DFT results

With HSE06, we obtain for AISe (P-4m2) (with the lattice vectors of AgGaSe2) a calculated band gap of 0.9 eV. Experiment gives unstrained AgInSe2 (I-42d) a band gap of 1.24 eV (single crystal, 80 K, optical absorption edge).
Calculations on LiSbS2 (Pnma) with SevenNet-0+D3(BJ) (machine-learned potential) yield a shear modulus (Hill average) of 9.91 GPa, a Young's modulus (Hill average) of 27.19 GPa, a Poisson's ratio (Hill average) of 0.372, a longitudinal speed of sound in a polycrystal of 3.586 km/s, a transverse speed of sound in a polycrystal of 1.619 km/s and an elastic Debye temperature of 196.5 K.
With mTASK, we obtain for Zn4Cd2S3Se3 (P3m1) a hole mass (harmonic mean over directions) of 0.536 m_e.
With GGA-PBEsol, we obtain for ordered YTe0.5Se0.5 (R3m) (uniaxially strained by -0.75% along [11-20]) a volume of 25 Å³ per atom.
With HSE06, we obtain for BiInNa2IBr5 (P1) a calculated band gap of 2.5 eV.
Calculations on La2Mg (P4/mmm) with GGA-PBEsol yield a density of states within about 0.2 eV of the Fermi level of 1.227 states/eV per atom, a Drude plasma energy (mean over directions) of 3.449 eV, a Drude plasma energy (in the basal plane) of 3.687 eV, a Drude plasma energy (along c) of 2.916 eV, a resistivity times mean free path, ρλ (mean over directions) of 15.35 10⁻¹⁶ Ω m² and a resistivity times mean free path, ρλ (in the basal plane) of 13.12 10⁻¹⁶ Ω m².
Calculations on Au3W (P63/mmc) with PET-OMat-S (machine-learned potential) yield a lowest optical phonon at the zone centre (negative if imaginary) of -44.74 cm⁻¹.
With PET-OMat-S (machine-learned potential), we obtain for TiNi4Ge3 (Im-3m) a lowest optical phonon at the zone centre (negative if imaginary) of -52.33 cm⁻¹.
With SevenNet-0 (machine-learned potential), we obtain for ordered Ba0.8Sr0.2Te (R-3m) (uniaxially strained by +2.4% along [0001]) an energy relative to the unstrained cell of 1.743 meV/atom and a uniaxial stress, positive in tension of 0.584 GPa.
With GGA-PBEsol, we obtain for Ta2AuZn (P4/mmm) a volume of 16 Å³ per atom.
Calculations on ZnCsRbO2 (I4mm) with r²SCAN+D3(BJ) yield a mean electron effective mass of 0.55 electron masses.
With HSE06, we obtain for In2Cd2Zn3S8 (F222) (-2.4% equibiaxial strain in (001)) (remark: without LO-TO splitting) a highest zone-center phonon frequency of 343 cm⁻¹.